Calculated properties

compound, space group, theory, volume [Å³/atom], expt.
Ge3SSeTe, "P3m1, #156", PET-OMAD-S (machine-learned potential), 22.4, -
NaAgGa2Br8, "Amm2, #38", MACE-MPA-0+D3(BJ) (machine-learned potential), 33.9, -
ordered Al0.75In0.25N, "Pmmm, #47", MACE-MPA-0+D3(BJ) (machine-learned potential), 9.5, -
IrPtSi2, "P21/m, #11", SevenNet-l3i5 (machine-learned potential), 15.1, -
wurtzite AlP, -, PBE, 20.9, -
Ca3GeO, Imma, PBEsol, 20.4, Ca3GeO (Pm-3m): volume 21.14 Å³/atom (diffraction)
AlGa3As4, Cm, MACE-MPA-0 (machine-learned potential), 23.7, -
marcasite-type RuP2, Pnnm, PBEsol, 14.3, volume 14.42 Å³/atom (diffraction)
Mg3ZnS3O, Amm2, SevenNet-0 (machine-learned potential), 17.1, -
Sc3GaN4, Pm-3m, PBEsol, 10.8, -
3C-Ag, -, MACE-MPA-0 (machine-learned potential), 18.0, volume 17.06 Å³/atom (diffraction)
Ge2Bi2S5, "Cm, #8", PBEsol, 24.0, -